Computed values

r2SCAN+D3(BJ) predicts that As substituting for Se (site 2 of 2) in W2SSe2Te in P3m1 (1 in 8) has a calculated widest gap near the Fermi level of 0.631 eV and a calculated gap between filled and empty levels of 0.000 eV. HSE predicts that In2Al4PSb5 in P1 has a calculated widest gap near the Fermi level of 1.083 eV and a calculated gap between filled and empty levels of 1.083 eV. MGGAC predicts that BiGaO3 in Pcca has a calculated widest gap near the Fermi level of 2.570 eV and a calculated gap between filled and empty levels of 2.570 eV. HSE predicts that cadmium-site mercury (Hg_{Cd}) in Cu2CdSnTe4 in I-42m (1 in 4) has a calculated widest gap near the Fermi level of 0.559 eV and a calculated gap between filled and empty levels of 0.559 eV. HSE06+SOC predicts that ScAl2N3 in P3m1 has a calculated widest gap near the Fermi level of 4.277 eV and a calculated gap between filled and empty levels of 4.277 eV. r2SCANh predicts that Bi2O2Se in I4/mmm has a calculated widest gap near the Fermi level of 1.311 eV and a calculated gap between filled and empty levels of 1.311 eV. HSE predicts that Cs2BiCl5 in I4mm has a calculated widest gap near the Fermi level of 4.320 eV and a calculated gap between filled and empty levels of 4.320 eV. GGA-PBEsol predicts that RbGaBr6 in P1 has a calculated widest gap near the Fermi level of 2.269 eV and a calculated gap between filled and empty levels of 2.269 eV. HSE06+D3 gives selenium-site tin (Sn_{Se}) in SiSe2 in C2/m (1 in 24) a calculated widest gap near the Fermi level of 2.442 eV and a calculated gap between filled and empty levels of 2.442 eV. In experiments on undoped SiSe2 (phase not stated), the band gap is 2.4 eV. DD-r2SCANH gives NiHgF6 in R-3 a calculated widest gap near the Fermi level of 3.456 eV and a calculated gap between filled and empty levels of 3.456 eV. GGA-PBEsol gives a neutral nitrogen monovacancy (V_{N}) (next to 4 Al and 2 In) in ordered In0.25Al0.75N in Cmmm (32-atom cell) a calculated widest gap near the Fermi level of 2.358 eV and a calculated gap between filled and empty levels of 0.000 eV. LDA gives a neutral Sc vacancy (site 1 of 4) in Sc4In2AlN7 in Cm (42-atom cell) a calculated widest gap near the Fermi level of 1.577 eV and a calculated gap between filled and empty levels of 0.000 eV. r²SCAN predicts that ScInTe3 in Cc has a calculated widest gap near the Fermi level of 0.760 eV and a calculated gap between filled and empty levels of 0.760 eV. HSE gives Bi substituting for Pb in Sr2PbSnO6 in P21/c (1 in 4) a calculated widest gap near the Fermi level of 1.796 eV and a calculated gap between filled and empty levels of 0.000 eV. HSE gives arsenic-site tin (Sn_{As}) (site 1 of 2) in ordered GaAs0.75Sb0.25 in Pmm2 (1 in 12) a calculated widest gap near the Fermi level of 0.672 eV and a calculated gap between filled and empty levels of 0.000 eV. Experimentally, GaAs0.75Sb0.25 (alloy, F-43m) has a band gap of 1.08 eV (film, 300 K, photoemission). HSE06+D3(BJ) gives oxygen-site nitrogen (N_{O}) (1-fold site) in AgCrO3F in C2/m (16.7% N) (remark: doubtful) a calculated widest gap near the Fermi level of 1.301 eV. PBEsol0 predicts that a neutral oxygen monovacancy (V_{O}) (next to 3 Mo) in Ni2Mo3O8 in P6_3mc (26-atom cell) has a calculated widest gap near the Fermi level of 2.722 eV, a calculated gap between filled and empty levels of 2.722 eV, a net spin moment of the cell of 8 μB and a largest spin moment on one atom of 1.741 μB. When undoped Ni2Mo3O8 (polar hexagonal A2Mo3O8 (kamiokite type), P63mc) is measured, the band gap is 1.7 eV (single crystal, optical transmittance). HSE06+D3(BJ) gives a neutral indium monovacancy (V_{In}) in In2Te5 in C2/m (35-atom cell) a calculated widest gap near the Fermi level of 1.235 eV and a calculated gap between filled and empty levels of 0.000 eV. LAK predicts that Pb4Sn2S3Te3 in P3m1 has a calculated widest gap near the Fermi level of 0.495 eV and a calculated gap between filled and empty levels of 0.495 eV. HSE gives aluminum-site silicon (Si_{Al}) in Al6Ge5 in R-3c (1 in 24) a calculated widest gap near the Fermi level of 0.584 eV and a calculated gap between filled and empty levels of 0.000 eV. HSE predicts that a neutral Sb-on-As antisite (site 2 of 4) in Ga8PAs4Sb3 in Cm (32-atom cell) has a calculated widest gap near the Fermi level of 0.786 eV and a calculated gap between filled and empty levels of 0.786 eV. HSE predicts that a neutral Mg interstitial in MgZn3SeTe3 in Cm (32-atom cell) has a calculated widest gap near the Fermi level of 1.093 eV and a calculated gap between filled and empty levels of 1.093 eV. HSE predicts that neutral antimony on the arsenic site (Sb_{As}) (next to 1 Al and 3 Ga) in Ga2Al2AsSb3 in Pm (32-atom cell) has a calculated widest gap near the Fermi level of 1.317 eV and a calculated gap between filled and empty levels of 1.317 eV. PBE0-1/3 predicts that zinc-site cadmium (Cd_{Zn}) (site 2 of 2) in Zn2SnGeP4 in I-4 (1 in 10) has a calculated widest gap near the Fermi level of 3.122 eV and a calculated gap between filled and empty levels of 3.122 eV.